TlCrF4 in C2/c was studied in r2SCAN+U, where its ρ_calc equals 6.30 g cm⁻³ and its ΔE vs. competing phases equals -27 meV atom⁻¹.
Y2Pt3Si5 in Ibam was studied in DFT (r2SCAN), where its E_form equals -1.0 eV/atom.
Within DFT (r2SCAN), Ba4Fe3SnO12 in Im-3, cubic is found to have a magnetic moment of 0.6 μ_B/atom.
K4Li2TlP3 in Fmm2, orthorhombic was studied in r2SCAN+rVV10, where its E_form equals -0.5 eV/atom.
Within GW (G0W0 from r2SCAN), lithium bisulfate (LiHSO4) in P1, triclinic is found to have a computed electronic band gap of 9.8 eV.
marcasite FeS2 in Pnnm was studied in DFT-PBE, where its elastic shear modulus equals 126.4 GPa and its Young's modulus E equals 296 GPa. Measurements on FeS2 (pyrite, Pa-3) find a shear modulus of 132.5 GPa (isotropic polycrystalline average) and a Young's modulus of 299.9 GPa.
Within PBEsol+DMFT at 600 K, orthorhombic copper metagermanate is found to have a proportion of states on the magnetic ions at that gap's poorer edge of 0.0 %.
Sc2Nb2CuP4 in P-6m2, hexagonal was studied in DFT (r2SCAN), where its magnetic moment equals 0.0 μ_B/atom.
Within DFT (r2SCAN), Tl2Sr(SeO4)2 in R-3m is found to have an E_form of -1.3 eV/atom.
Within r2SCAN+rVV10, Cs2KSmCl6 in Fm-3m, cubic (remark: 4f moments left out) is found to have a magnetic moment of 0.0 μ_B/atom.
Within r2SCAN+U, K2CrTcO6 in Fm-3m, cubic is found to have a spontaneous magnetization of 0.00 T.
Within DFT-PBE, TiNbSi in P-62m, hexagonal is found to have an atomic volume of 16 A^3/atom.
CdMn4O5 in R-3m, rhombohedral (start: r²SCAN) was studied in DFT (r2SCAN), where its energy gap Eg of the r²SCAN calculation used as input to G₀W₀ equals 0.54 eV.
Within r2SCAN+U+rVV10, Fe3(HPO4)(H2PO4)(OH)6 in Cm, monoclinic is found to have a magnetic moment of 0.0 μ_B/atom.
chromium disulfide (CrS2) in Pnnm, orthorhombic was studied in DFT-PBE, where its computed electronic band gap equals 0.0 eV.
Within hybrid DFT (HSE06), Cs4Au3I13 in Im-3, cubic is found to have a computed electronic band gap of 0.6 eV.
CsLaHfO4 in Pnma was studied in HSEsol, where its computed direct band gap equals 4.94 eV, its computed electronic band gap Eg with SOC included equals 4.84 eV, its ρ_calc equals 7.59 g cm⁻³ and its ΔE vs. competing phases equals 152 meV atom⁻¹.
Within r2SCAN+rVV10, potassium tetrabromoindate (KInBr4) in Pnna, orthorhombic is found to have an E_form of -1.3 eV/atom.
Within DFT (r2SCAN), phosphorus(V) nitride (P3N5) in Pbam, orthorhombic is found to have an atomic volume of 9 A^3/atom. In the lab, P3N5 (Imm2) shows a volume of 9.25 Å³/atom (diffraction).
Li8HfO6 in R-3, rhombohedral was studied in DFT (r2SCAN), where its E_form equals -2.4 eV/atom.
Co3S8 in R-3, rhombohedral was studied in DFT (r2SCAN), where its atomic volume equals 15 A^3/atom.
Within DFT (r2SCAN), V2OsB2 in P4/mbm, tetragonal is found to have a ρ_calc of 10.40 g cm⁻³, a ΔE vs. competing phases of 53 meV atom⁻¹, a cohesive energy per atom of 6.65 eV/atom and an electronic DOS g(EF) of 0.64 per eV per atom.
Within r2SCAN+rVV10, potassium hexafluororuthenate(V) (KRuF6) in R-3m, rhombohedral is found to have a ρ_calc of 3.69 g cm⁻³, a ΔE vs. competing phases of -156 meV atom⁻¹ and a cohesive energy per atom of 4.02 eV/atom.
Within a learned potential, on a structure that the potential relaxed and DFT didn't, RbLaNbMoO6 in C2/m is found to have a V_MLIP (MLIP-relaxed geometry, not DFT-relaxed) of 13.08 A^3/atom, an E_f (MLIP energy and geometry, not DFT-relaxed) of -2.771 eV/atom and a ML-potential decomposition energy (negative if stable, structure relaxed by the potential and not by DFT) of 74 meV atom⁻¹.
CsNaCoI4 in P21, monoclinic was studied in r2SCAN+rVV10, where its E_form equals -1.0 eV/atom.
Y2MnS4 in Fd-3m, cubic was studied in DFT (r2SCAN), where its maximum local magnetic moment equals 4.30 μ_B, its spontaneous magnetization equals 0.00 T and its energy gain of the FM state over the most stable alternative spin configuration equals -4 meV per magnetic atom.
LaCu3Cr4O12 in Im-3, cubic was studied in r2SCAN+U, where its E_form equals -2.0 eV/atom.
Within DFT-PBE, TaReTe in P4/nmm, tetragonal (no spin) is found to have an E_form of 0.1 eV/atom.
Ca3Cu3Ge4 in Cmcm, orthorhombic was studied in the learned potential PET-MAD (at r2SCAN's structures), where its formation energy calculated with a machine-learned force field (MLFF) equals -0.515 eV/atom, its ΔE vs. the mixture or the other trial (MLIP) equals -3 meV atom⁻¹ and its pressure predicted by a machine-learning interatomic potential for the DFT-relaxed cell equals 0.2 GPa.
CrMnAs2 in P-3m1 was studied in DFT (r2SCAN), where its atomic volume equals 17 A^3/atom.
Within DFT (r2SCAN), Co6Fe3Ge3O16 in P1, triclinic is found to have an atomic volume of 10 A^3/atom.
Na2Mn3F12 in P2, monoclinic was studied in r2SCAN+U (remark: the magnetic order is undecided), where its maximum local magnetic moment equals 4.09 μ_B, its spontaneous magnetization equals 0.58 T and its energy gain of the FM state over the most stable alternative spin configuration equals 0.0 meV per magnetic atom.